Simulation summary

Formula	Symmetry	Case	Method	Remark	Formation energy per atom [eV atom⁻¹]	observed
6H-zinc sulphide	P63mc	starting from the P63mc structure	PET-MAD-S 1.6 (machine-learned potential)	-	-1.02	ZnS (sphalerite, F-43m): formation enthalpy = -205.98 kJ/mol (298.15 K)
hexagonal MoMg2N2Cl	P-6m2	-	PBEsol	-	-0.74	-
tetragonal FeCa2O2Cl2	I4/mmm	-	PBEsol	-	-2.17	-
tetragonal perovskite strontium hafnate	-	-	PBE	doubtful	-3.32	SrHfO3 (Pnma): formation enthalpy = -1784 kJ/mol (298 K, Kubaschewski's thermochemical tables)
trigonal MoHfCN	P3m1	-	r2SCAN	doubtful: it includes the strain energy of another functional's geometry	-0.73	-
cubic SnZrMg4O8	F-43m	-	WC	doubtful: it includes the strain energy of another functional's geometry	-2.68	-
trigonal NiPdGe	P3m1	-	MACE-MPA-0 (machine-learned potential)	-	-0.31	-
orthorhombic Ca3NAs	Pnma	-	PET-OMat-S (machine-learned potential)	-	-1.12	-
trigonal Zn2MgO3	P3m1	-	SevenNet-l3i5 (machine-learned potential)	-	-1.83	-
Ag2I3	R-3c	-	PBE	-	-0.30	-
rhombohedral PbSi4C2Ge3	R3m	-	rev-vdW-DF2	-	0.33	-
orthorhombic Ni5SrAs3	Cmcm	-	PBE	-	-0.52	-
trigonal AlIn2P2Sb	P3m1	-	r2SCAN	-	-0.30	-
Au4C3	R-3m	-	RPBE	doubtful: it includes the strain energy of another functional's geometry	1.56	-
orthorhombic AlGa4As5	Imm2	-	SevenNet-0 (machine-learned potential)	-	-0.38	-
orthorhombic LiGeH3O3	Pna21	-	PBE+D3(BJ)	-	-1.11	-